Computed values

orthorhombic magnesium germanium nitride, (100) surface / the study of adsorption in HSE06+D4 (starting from r²SCAN's structures) / adsorption energy of oxygen from HSE06 with the D4 dispersion correction: 1.36 eV / adsorption energy of sulfur from HSE06 with the D4 dispersion correction: -0.76 eV / ΔE_O* − ΔE_S* at the HSE06-D4 level: 2.119 eV
Ag4AlF7 (C2/m), (100) surface / r²SCAN+rVV10 (remark: from the mean of two faces 0.7 eV apart) / electron affinity χ from a semilocal functional: 5.34 eV / semilocal ionization energy: 6.26 eV
mullite-type Bi$_{2}$Ga$_{4}$O$_{9}$ / a search for surface states (r²SCAN) (remark: may differ on a face or cut of like energy; the crystal distorts in a learned potential) / calculated band gap narrowing due to unoccupied surface states: 0.00 eV / calculated in-gap extent of occupied surface states above the bulk VBM: 0.34 eV / calculated part of the energy gap E$_{g}$ taken up by surface states: 0.34 eV
Ba8Br15 (Pm) / r²SCAN+rVV10 / ΔH$_{f}$: -2.5 eV atom⁻¹
monoclinic Br$_{3}$FeLa$_{3}$ (P2$_{1}$/m) / r²SCAN+rVV10 / V/N: 32 Å³ per atom
rhombohedral Sb$_{4}$Te$_{3}$ (R$\bar{3}$m) / r²SCAN+D4 / elongation of the equilibrium crystal shape: 1 / flatness of the equilibrium crystal shape: 2.19 / surface area fraction of the dominant form on the equilibrium crystal shape: 44 % / mean surface energy of the equilibrium morphology: 0.28 J m⁻² / E$_{form}$ (5 nm NP): 0.001 eV atom⁻¹
tetragonal AsB$_{15}$Cu$_{16}$Se$_{32}$ (I$\bar{4}$), (102) surface / r²SCAN (remark: may be polar) / surface energy: 0.3 J m⁻²
monoclinic Al$_{31}$InP$_{16}$Sb$_{16}$ (C2) / HSEsol / calculated E$_{g}$ (with SOC): 1.61 eV / density ρ: 3.64 g/cm³ / decomposition energy (negative if stable): 40 meV per atom
CuAu-ordered Ga$_{0.5}$Al$_{0.5}$As / G0W0@r²SCAN (with r²SCAN's spin-orbit coupling added) / calculated min. direct gap (G0W0, incl. SOC): 2.11 eV / calculated difference between the direct and fundamental band gaps (G0W0+SOC): 0.09 eV
orthorhombic lead zirconium oxide / BEEF-vdW / ΔH$_{f}$: -2.5 eV atom⁻¹
monoclinic Ca$_{3}$O$_{32}$P$_{8}$SrV$_{4}$ (C2/m) / r²SCAN+U / net spin moment: 0.0 μ_B/atom
hexagonal Fe$_{3}$SiTi$_{2}$ (P6$_{3}$/mmc) / r²SCAN / K$_{0}$: 162 GPa
trigonal Ag$_{2}$GaInO$_{4}$ (P$\bar{3}$m1) / HSE / calculated lowest direct bandgap: 2.74 eV
cubic Ir$_{7}$Ru (Fm$\bar{3}$m) / r²SCAN / density ρ: 21.31 g/cm³ / decomposition energy (negative if stable): 13 meV per atom / cohesion energy: 7.02 eV atom⁻¹ / density of states at the Fermi energy: 0.87 per eV per atom
triclinic Na$_{2}$O$_{7}$Se$_{2}$ (P$\bar{1}$) / DD-r²SCANH with spin-orbit coupling / calculated energy gap: 7.7 eV
rhombohedral NaGdS$_{2}$ (sodium gadolinium sulfide) (R$\bar{3}$m) / r²SCAN+rVV10 / max. atomic moment: 6.96 Bohr magnetons / μ_0M_s: 0.00 T / ferromagnetic stabilization energy relative to the lowest competing magnetic order: -2 meV per magnetic atom [expt.: saturation moment per atom 1.8 μB (powder, 0.5 K, SQUID magnetometry)]
CuGeAsS (Cc) / HSE / calculated energy gap: 1.0 eV
Sc2PtGe (P21/m), (100) surface / r²SCAN (remark: on (100), C next to Sc, H to Pt and Sc) / r2SCAN E$_{act}$ for CH$_{4}$_ads dissociation: 0.77 eV / ΔE‡_diss from CH$_{4}$(g) (r²SCAN): 0.58 eV / r²SCAN co-adsorption energy of adjacent CH$_{4}$ fragments: -0.32 eV / DFT-r2SCAN transition-state energy for bond cleavage in CH$_{4}$: 0.58 eV
orthorhombic C$_{7}$FeSi$_{4}$V$_{20}$ (Cmm2) / r²SCAN (remark: the magnetic order is undecided) / net spin moment: 0.0 μ_B/atom
tetragonal In$_{2}$S$_{3}$ (indium sulphide) (I4$_{1}$/amd), Sr$_{In}$ / the study of a defect (r²SCAN, against HSE06's band edges, with one trapped carrier's self-interaction removed) / defect formation energy E$_{f}$ (E$_{F}$ at midgap, most favorable chemical potentials): 1.07 eV / E$_{form}$ (lowest-energy defect site, midgap E$_{F}$, growth conditions favouring the defect): 1.07 eV
Li2CdGeS4 (Pmn21) / r²SCAN+rVV10 / density ρ: 3.24 g/cm³ / decomposition energy (negative if stable): -11 meV per atom / cohesion energy: 3.61 eV atom⁻¹
monoclinic La$_{4}$O$_{9}$Sr$_{3}$ (Cc) / an estimate of Ce³⁺'s light (r²SCAN+U ΔSCF and a learned potential's force constants, scaled to measurement) / predicted energy of the 5d–4f luminescence of Ce³⁺: 2.17 eV
cubic ordered Mg$_{0.25}$Cd$_{0.75}$Te (P$\bar{4}$3m) / G0W0 with spin-orbit coupling / calculated energy gap: 2.1 eV
ScGaO3 (Pm-3m) / r²SCAN / K$_{0}$: 211 GPa